Calculated properties

CoPt₂NiGe₄ (Pm), uniaxial strain ∥ [100]: -1.6% by vdW-DF-C09 → volume 14.8 Å³/atom
selenium (Se) (Pm3̄m), starting from the Pm-3m structure by PBE+D3(BJ) → volume 21.8 Å³/atom; vs expt.: Se (P21/c): volume 29.81 Å³/atom (299 K, diffraction)
Ag₂Li₂Ta₃NbO₁₂ (R3), biaxial ε∥ = -0.8%, (0001) plane by PET-OMat-S (machine-learned potential) → volume 11.8 Å³/atom
CsInBrF₂ (Imm2) by PET-MAD-S 1.6 (machine-learned potential) → volume 26.5 Å³/atom
rock-salt barium oxide (Fm3̄m) by rSCAN → volume 21.2 Å³/atom
Si₃C₂Ge (Imm2) by optB88-vdW → volume 13.7 Å³/atom
RbSrLaTeO6 (F-43m), at 6 GPa by PET-OMat-S (machine-learned potential) → volume 15.3 Å³/atom
VCo₄Ni₃Si₄ (Pm) by PET-OMat-S (machine-learned potential) → volume 11.1 Å³/atom
Fe₂Pt₃Pd₃ (Cmmm), pressurized to 20 GPa by MACE-MPA-0 (machine-learned potential) → volume 13.7 Å³/atom
LiCdH₂ (P4/mmm), pressurized to 5 GPa by PBEsol → volume 10.5 Å³/atom
CoCu (P-6m2) by EAM (force field) → volume 11.5 Å³/atom
BaSr2Ti3O9 (P4/mmm), +3% uniaxial strain along [110] by PBEsol → volume 12.3 Å³/atom